Calculated properties

crystal  space group  system  functional  remark  result  experiment
orthorhombic AlPN2  Amm2  -  r2SCAN+rVV10  doubtful  DOS within ~0.4 eV of EF 0.184 states/eV per atom  -
tetragonal SbGaN2  P-4m2  -  PET-OMat-S (machine-learned potential)  -  volume 15.0 Å³/atom  -
SnC  Fm-3m  -  PET-MAD-S 1.6 (machine-learned potential)  doubtful: it includes the strain energy of another functional's geometry  ΔE relative to Imm2 219.6 meV/atom  -
2H-GaAs  -  -  DFT-PBEsol  -  min. optical phonon freq. at Γ (imag. as negative) 53.76 cm-1  -
rutile HfO2  P42/mnm  -  SevenNet-0+D3(BJ) (machine-learned potential)  -  volume 12.5 Å³/atom  HfO2 (P21/c): volume = 11.53 Å³/atom (diffraction)
tetragonal Zr2N2O  I4/mmm  -  DFT-PBEsol  -  calculated density 4.322 g/cm³; average nearest-neighbour interatomic distance 2.027 angstrom; lattice parameter a 3.983 angstrom; unit-cell parameter c 10.97 angstrom; mean distance between the zirconium site and the 4 closest atoms 2.095 angstrom  -
monoclinic In2GaAl2P5  Cm  -  PET-MAD-S 1.6 (machine-learned potential)  -  bulk modulus B0 73 GPa  -
trigonal TiSiC2  P3m1  -  DFT-PBEsol  -  c13 135.9 GPa; c33 192.2 GPa; c44 70.88 GPa  -
monoclinic ScAlIn2N4  P2/m  +1% biaxial strain in the (001) plane  DFT-PBEsol  -  volume 11.4 Å³/atom  -
β-InSe  P63/mmc  -  DFT (LDA)  -  volume 28.4 Å³/atom  -
monoclinic Hf2TiCrN4  P2/m  +3% biaxial strain in the (100) plane  MACE-MPA-0 (machine-learned potential)  -  E(ε) − E(0) 22.69 meV/atom; average in-plane stress (tensile positive) 11.42 GPa  -
PbHgSeTe  P4/mmm  at 4 GPa  DFT-PBEsol  -  volumetric change -6.482 %  -
cubic PtFe  Pm-3m  -  DFT-PBE  not the ground state  net magnetization 1.70 μB/atom  PtFe (L1_0, P4/mmm): saturation moment per atom = 1.7 μB (approximate value, magnetometry)
cubic CsCdBr3  Pm-3m  on the lattice of CsPbBr3  PBEsol+D3  -  VRH Poisson's ratio 0.195; polycrystalline P-wave velocity 2.368 km/s; polycrystalline transverse sound velocity 1.458 km/s; Debye temperature ΘD from the average sound velocity 141.0 K  -
tetragonal Ge2HfSnO6  P4/m  -  DFT-PBEsol  doubtful  directional harmonic mean hole mass ⟨1/mh*⟩⁻¹ 6.250 m₀  -
VOF3  Pnc2  -  hybrid DFT (HSE06)  -  calculated band gap Eg 3.50 eV  -
TlBr  -  two-dimensional crystal, +3.2% biaxial strain in its plane  HSE06@PBE  -  calculated smallest direct gap 3.953 eV  -
rock-salt CsCl  Fm-3m  -  HSE06@PBE  -  calculated smallest direct gap 6.203 eV  CsCl (Pm-3m): band gap = 8.0 eV
cubic ZnTe  -  -  DFT-PBEsol  doubtful  static dielectric constant 11.4  static permittivity = 10.1
orthorhombic SiO2  C2221  -4.5% biaxial strain in the (100) plane  hybrid DFT (HSE06)  -  calculated band gap Eg 7.68 eV  unstrained SiO2 (phase not stated): band gap = 9.0 eV (300 K)
InGa4As5  Imm2  -  SevenNet-l3i5 (machine-learned potential)  without LO-TO splitting  highest Γ-point phonon frequency 233 cm-1  -
B2 FeRh  Pm-3m  -  DFT-PBEsol  -  lattice parameter a 2.975 angstrom; calculated density 10.02 g/cm³; average nearest-neighbour interatomic distance 2.576 angstrom  a = 2.986 Å (295 K)
Sn7Si9  P3m1  on the lattice of Ge7Si9  DFT (r2SCAN)  -  DOS within ~0.4 eV of EF 0.178 states/eV per atom  -
B2 NiAl  -  -  DFT (LDA)  -  volume 11.2 Å³/atom  volume = 11.96 Å³/atom (diffraction)